DFT results

| Crystal | Space group | experiment | Functional | Remark | Result |
|---|---|---|---|---|---|
| Au2AgAl | P4/mmm | - | PET-MAD-S 1.6 (machine-learned potential) | - | elastic stiffness coefficient c44 43.09 GPa; Poisson's ratio (Voigt–Reuss–Hill average) 0.398 |
| Sr2CuAgP2 | P-6m2 | - | DFT-PBEsol | - | elastic stiffness coefficient c44 39.02 GPa; Poisson's ratio (Voigt–Reuss–Hill average) 0.241; polycrystalline P-wave velocity 4.856 km/s; polycrystalline transverse sound velocity 2.835 km/s; Debye temperature (elastic) 337.3 K |
| Ca3Al2Se6 | R3 | - | DFT-PBEsol | - | elastic stiffness coefficient c44 10.99 GPa; largest normal-mode wavenumber at the simulation cell's Brillouin-zone center 405.1 1/cm; Poisson's ratio (Voigt–Reuss–Hill average) 0.300; polycrystalline P-wave velocity 3.274 km/s; polycrystalline transverse sound velocity 1.751 km/s; Debye temperature (elastic) 192.6 K |
| TaB2 | R-3m | TaB2 (P6/mmm): Debye temperature = 545 K | PET-OMAD-S (machine-learned potential) | - | elastic stiffness coefficient c44 162.1 GPa; Poisson's ratio (Voigt–Reuss–Hill average) 0.242; polycrystalline P-wave velocity 6.329 km/s; polycrystalline transverse sound velocity 3.695 km/s; Debye temperature (elastic) 562.4 K |
| In2Te5 | I4/m | - | PET-OMAD-S+D3(BJ) (machine-learned potential) | - | elastic stiffness coefficient c44 17.29 GPa; Poisson's ratio (Voigt–Reuss–Hill average) 0.240; polycrystalline P-wave velocity 2.886 km/s; polycrystalline transverse sound velocity 1.687 km/s; Debye temperature (elastic) 178.0 K |
| Hf2ZrTiN4 | P4mm | - | PET-OMat-S (machine-learned potential) | - | elastic stiffness coefficient c44 107.3 GPa; Poisson's ratio (Voigt–Reuss–Hill average) 0.264; polycrystalline P-wave velocity 6.559 km/s; polycrystalline transverse sound velocity 3.715 km/s; Debye temperature (elastic) 546.8 K |
| ScPdSi | P-6m2 | ScPdSi (orthorhombic TiNiSi type, Pnma): Debye temperature = 354 K (calorimetric, heat capacity) | PET-OMAD-S (machine-learned potential) | - | elastic stiffness coefficient c44 58.92 GPa; Poisson's ratio (Voigt–Reuss–Hill average) 0.277; polycrystalline P-wave velocity 5.909 km/s; polycrystalline transverse sound velocity 3.281 km/s; Debye temperature (elastic) 430.1 K |
| Ti2ZnNi3Al2 | P-4m2 | - | MACE-MPA-0 (machine-learned potential) | - | elastic stiffness coefficient c44 89.18 GPa; Poisson's ratio (Voigt–Reuss–Hill average) 0.337; polycrystalline P-wave velocity 5.975 km/s; polycrystalline transverse sound velocity 2.966 km/s; Debye temperature (elastic) 419.6 K |
| In3Ga2Al2P7 | R3m | - | PET-OMAD-S+D3(BJ) (machine-learned potential) | - | elastic stiffness coefficient c44 29.74 GPa; Poisson's ratio (Voigt–Reuss–Hill average) 0.304; empirical-model Hv 5.280 GPa; polycrystalline P-wave velocity 5.500 km/s; polycrystalline transverse sound velocity 2.918 km/s; Debye temperature (elastic) 347.6 K |
| Mn5Al3 | Im-3m | - | hybrid DFT (HSE06) | - | elastic stiffness coefficient c44 102.0 GPa; largest atomic spin magnetic moment 4.222 μB; Poisson's ratio (Voigt–Reuss–Hill average) 0.265 |
| Sr2CaBN3 | P4/mmm | - | PET-OMAD-S (machine-learned potential) | - | elastic stiffness coefficient c44 0.54 GPa; Poisson's ratio (Voigt–Reuss–Hill average) 0.412 |
| Mg2CdZnTe4 | R3m | - | SevenNet-l3i5 (machine-learned potential) | - | elastic stiffness coefficient c44 11.39 GPa; Poisson's ratio (Voigt–Reuss–Hill average) 0.333; polycrystalline P-wave velocity 3.403 km/s; polycrystalline transverse sound velocity 1.704 km/s; Debye temperature (elastic) 176.1 K |
| B3P2N | P3m1 | - | PET-OMAD-S (machine-learned potential) | - | elastic stiffness coefficient c44 140.2 GPa; Poisson's ratio (Voigt–Reuss–Hill average) 0.231; empirical-model Hv 19.68 GPa; polycrystalline P-wave velocity 10.93 km/s; polycrystalline transverse sound velocity 6.465 km/s; Debye temperature (elastic) 1002 K |
| InGa5AlAs7 | R3m | - | PET-MAD-S 1.6 (machine-learned potential) | - | elastic stiffness coefficient c44 32.73 GPa; Poisson's ratio (Voigt–Reuss–Hill average) 0.250; empirical-model Hv 5.613 GPa; polycrystalline P-wave velocity 4.680 km/s; polycrystalline transverse sound velocity 2.701 km/s; Debye temperature (elastic) 311.1 K |
| TiNbZn2 | P4/mmm | - | PET-OMAD-S (machine-learned potential) | - | elastic stiffness coefficient c44 108.3 GPa; Poisson's ratio (Voigt–Reuss–Hill average) 0.332; polycrystalline P-wave velocity 5.194 km/s; polycrystalline transverse sound velocity 2.607 km/s; Debye temperature (elastic) 352.1 K |
| CdAl2SnO6 | P-3m1 | - | rVV10 | - | elastic stiffness coefficient c44 56.86 GPa; Poisson's ratio (Voigt–Reuss–Hill average) 0.282 |
| Ta3Pd2 | I4/mmm | - | SevenNet-0 (machine-learned potential) | - | elastic stiffness coefficient c44 41.78 GPa; Poisson's ratio (Voigt–Reuss–Hill average) 0.446 |
| Hg2SnGeSb4 | I-4 | - | SevenNet-0 (machine-learned potential) | - | elastic stiffness coefficient c44 9.10 GPa; Poisson's ratio (Voigt–Reuss–Hill average) 0.408; polycrystalline P-wave velocity 2.668 km/s; polycrystalline transverse sound velocity 1.054 km/s; Debye temperature (elastic) 108.8 K |
| LaPd2Al | R-3m | - | PET-OMat-S (machine-learned potential) | - | elastic stiffness coefficient c44 22.90 GPa; Poisson's ratio (Voigt–Reuss–Hill average) 0.350; polycrystalline P-wave velocity 3.967 km/s; polycrystalline transverse sound velocity 1.907 km/s; Debye temperature (elastic) 231.1 K |
| SrLaPt2As2 | P-3m1 | - | PET-OMat-S (machine-learned potential) | - | elastic stiffness coefficient c44 26.91 GPa; Poisson's ratio (Voigt–Reuss–Hill average) 0.330; polycrystalline P-wave velocity 3.724 km/s; polycrystalline transverse sound velocity 1.875 km/s; Debye temperature (elastic) 218.3 K |
| CsCa4As3 | P4/mmm | - | DFT-PBEsol | - | elastic stiffness coefficient c44 -0.58 GPa |
| V2Ru3Zn | P4/mmm | - | PET-OMAD-S (machine-learned potential) | - | elastic stiffness coefficient c44 103.0 GPa; Poisson's ratio (Voigt–Reuss–Hill average) 0.302; polycrystalline P-wave velocity 6.099 km/s; polycrystalline transverse sound velocity 3.247 km/s; Debye temperature (elastic) 458.2 K |
| MgPb2SSe2 | P-3m1 | - | MACE-MPA-0 (machine-learned potential) | - | elastic stiffness coefficient c44 33.62 GPa; Poisson's ratio (Voigt–Reuss–Hill average) 0.290; polycrystalline P-wave velocity 3.552 km/s; polycrystalline transverse sound velocity 1.932 km/s; Debye temperature (elastic) 216.4 K |
| Hg2Zn6S5Se3 | P3m1 | - | PET-OMat-S (machine-learned potential) | - | elastic stiffness coefficient c44 22.61 GPa; Poisson's ratio (Voigt–Reuss–Hill average) 0.310; polycrystalline P-wave velocity 4.128 km/s; polycrystalline transverse sound velocity 2.167 km/s; Debye temperature (elastic) 253.6 K |
| In2PbCl6 | R3 | - | PET-MAD-S 1.6 (machine-learned potential) | - | elastic stiffness coefficient c44 7.53 GPa; Poisson's ratio (Voigt–Reuss–Hill average) 0.357; polycrystalline P-wave velocity 2.020 km/s; polycrystalline transverse sound velocity 0.953 km/s; Debye temperature (elastic) 103.8 K |
| CoNbO3 | R-3 | - | PET-OMat-S (machine-learned potential) | not the ground state | elastic stiffness coefficient c44 56.72 GPa; Poisson's ratio (Voigt–Reuss–Hill average) 0.354; polycrystalline P-wave velocity 5.811 km/s; polycrystalline transverse sound velocity 2.759 km/s; Debye temperature (elastic) 408.6 K |
| Ge5SSe2Te2 | R-3m | - | PET-OMat-S (machine-learned potential) | - | elastic stiffness coefficient c44 43.86 GPa; Poisson's ratio (Voigt–Reuss–Hill average) 0.266; polycrystalline P-wave velocity 3.958 km/s; polycrystalline transverse sound velocity 2.236 km/s; Debye temperature (elastic) 257.2 K |
| SrRu2BGe2 | P4/mmm | - | PET-OMAD-S (machine-learned potential) | - | elastic stiffness coefficient c44 66.89 GPa; Poisson's ratio (Voigt–Reuss–Hill average) 0.204; polycrystalline P-wave velocity 5.716 km/s; polycrystalline transverse sound velocity 3.486 km/s; Debye temperature (elastic) 453.4 K |
| W2CrFe | Fm-3m | - | DFT-PBEsol | - | elastic stiffness coefficient c44 115.1 GPa; largest atomic spin magnetic moment 1.638 μB; Poisson's ratio (Voigt–Reuss–Hill average) 0.350; polycrystalline P-wave velocity 5.304 km/s; polycrystalline transverse sound velocity 2.544 km/s; Debye temperature (elastic) 359.3 K |
| YPdP | P63/mmc | - | DFT-PBEsol | - | elastic stiffness coefficient c44 47.85 GPa; Poisson's ratio (Voigt–Reuss–Hill average) 0.321; polycrystalline P-wave velocity 5.321 km/s; polycrystalline transverse sound velocity 2.729 km/s; Debye temperature (elastic) 345.6 K |
| In2GaNSb2 | P3m1 | - | PET-OMat-S (machine-learned potential) | - | elastic stiffness coefficient c44 16.80 GPa; Poisson's ratio (Voigt–Reuss–Hill average) 0.336; empirical-model Hv 2.531 GPa; polycrystalline P-wave velocity 3.446 km/s; polycrystalline transverse sound velocity 1.711 km/s; Debye temperature (elastic) 190.8 K |
| Nb3Co4Zn | R-3m | - | MACE-MPA-0 (machine-learned potential) | - | elastic stiffness coefficient c44 8.14 GPa; Poisson's ratio (Voigt–Reuss–Hill average) 0.441; polycrystalline P-wave velocity 4.999 km/s; polycrystalline transverse sound velocity 1.625 km/s; Debye temperature (elastic) 228.7 K |